TcC4H6S4 (C2/m): calculated and measured properties

Volume: calculated: r²SCAN+rVV10 12.88 Å³/atom | lab: 14.07 Å³/atom (293 K, diffraction)